Simulation summary

| crystal | symmetry | theory | remark | result | experiment |
|---|---|---|---|---|---|
| Al$_{2}$AgRu$_{3}$Ti$_{2}$ | I$\bar{4}$m2 | vdW-DF3-opt1 | - | electronic DOS in a window of about ±0.2 eV centered on the Fermi energy 0.417 states/eV per atom | - |
| HfO$_{2}$ | C2/m | HSE06 hybrid DFT | without LO-TO splitting | highest phonon wavenumber at q = 0 (without LO–TO splitting) 796 cm^-1 | HfO2 (P21/c): highest zone-centre phonon = 773 cm⁻¹ (Raman scattering) |
| ThCs$_{2}$I$_{6}$ | P$\bar{3}$m1 | PET-OMat-S (machine-learned potential) | - | average volume per atom 52.2 Å3/atom | - |
| NiRhMo$_{2}$ | Pmmm | GGA-PBEsol | - | frequency of the lowest Γ-point optical mode (negative values denote imaginary frequencies) 131.1 cm^-1 | - |